Simulation summary

optB86b-vdW predicts that Rh2In2Sn (P-3m1) (+1.5% biaxial strain in the (0001) plane) has a density of states within about 0.2 eV of the Fermi level of 0.491 states/eV per atom, an energy relative to the unstrained cell of 5.780 meV/atom and a mean in-plane stress, positive in tension of 3.243 GPa. As measured, unstrained TaN (P-6m2) has a volume of 10.78 Å³/atom (diffraction). MS-B86bl predicts that theta-TaN (P-6m2) (-1.5% biaxial strain in the (10-10) plane) has a volume of 10.5 Å³ per atom. r²SCAN+D3(BJ)-ATM gives AsPd5Sn (P4/mmm) a volume of 16.1 Å³ per atom. In experiments on unstrained C (diamond, Fd-3m), the refractive index is 2.419 (visible). HSE06+BSE gives carbon (Fd-3m) ([111] axis strained uniaxially by -1.2%) a refractive index at 589 nm with excitons of 2.499. r²SCAN+D3(BJ) gives AcAgOSe (P4/nmm) (biaxial ε∥ = +0.5%, (110) plane) a calculated smallest direct gap of 1.502 eV. hybrid DFT (HSE06) predicts that ScAlN2 (P4/mmm) (+3.6% biaxial strain in the (001) plane) has a calculated band gap of 1.89 eV. r²SCAN+SOC predicts that Ca2Ga3Sr (P4/mmm) has a formation energy of -0.44 eV per atom. DFT (r2SCAN) predicts that Cs2RbBi3Te2SSe3 (P1) has a mean distance from Rb to its 6 nearest neighbours of 3.591 Å. DFT (LDA) gives AlBGa2P4 (P3m1) a calculated smallest direct gap of 0.719 eV. DFT (PBEsol) predicts that CdKRbSe4Zn2 (Cm) (fixed KRbMgZn2Se4 cell) has a static dielectric constant of 14.6. r²SCAN-L predicts that HfMnRu2 (P4/mmm) (remark: doubtful: it includes the strain energy of another functional's geometry) has a formation energy of -0.45 eV per atom. MACE-MPA-0 (machine-learned potential) gives Ag2CuPt3 (P-3m1) a volume of 15.6 Å³ per atom. vdW-DF-cx gives BaCrNiAs2 (I-4m2) (at 4 GPa) a magnetic moment of 0.39 μB per atom. PET-OMat-S (machine-learned potential) gives GaIr7 (Fm-3m) a longitudinal speed of sound in a polycrystal of 5.108 km/s, a transverse speed of sound in a polycrystal of 2.848 km/s and an elastic Debye temperature of 386.9 K. r²SCAN+D3(BJ)-ATM gives Al2B3Ga2P7 (I-4m2) a volume of 16.2 Å³ per atom. DFT (LDA) gives AlGa2InP4 (I-4) a volume of 21.0 Å³ per atom. In the lab, unstrained Ni2SiO4 (spinel, Fd-3m) shows a highest zone-centre phonon of 849 cm⁻¹ (Raman). DFT (r2SCAN) predicts that γ-nickel orthosilicate ((111) in-plane biaxial strain of +3%, no out-of-plane cell relaxation) (remark: without LO-TO splitting) has a highest zone-center phonon of 781 cm⁻¹. rev-vdW-DF2 gives 1T-hafnium disulfide (biaxial ε∥ = +1.5%, (0001) plane) a volume of 22.5 Å³ per atom. DFT (r2SCAN) gives Bi4Ga4InP (R3m) a formation energy of -0.02 eV per atom. PET-OMAD-S (machine-learned potential) predicts that BaBiBrCd (R-3m) has a shear modulus (Hill average) of 10.52 GPa, a Young's modulus (Hill average) of 28.27 GPa, an elastic constant C11 of 52.40 GPa, an elastic constant C12 of 22.63 GPa, an elastic constant C13 of 21.28 GPa and an elastic constant C33 of 38.22 GPa. DFT (r2SCAN) gives KNaS4Ta2 (P-3m1) a volume of 18.8 Å³ per atom. hybrid DFT (HSE06) gives Hf3MgN4 (Pm-3m) a formation energy of -1.68 eV per atom. DFT (r2SCAN) gives Ba2OP2Sr2 (I4/mmm) (biaxial ε∥ = +2%, (001) plane) a volume of 29.4 Å³ per atom. optB88-vdW predicts that CaPbScIn (F-43m) has a calculated band gap of 0.00 eV.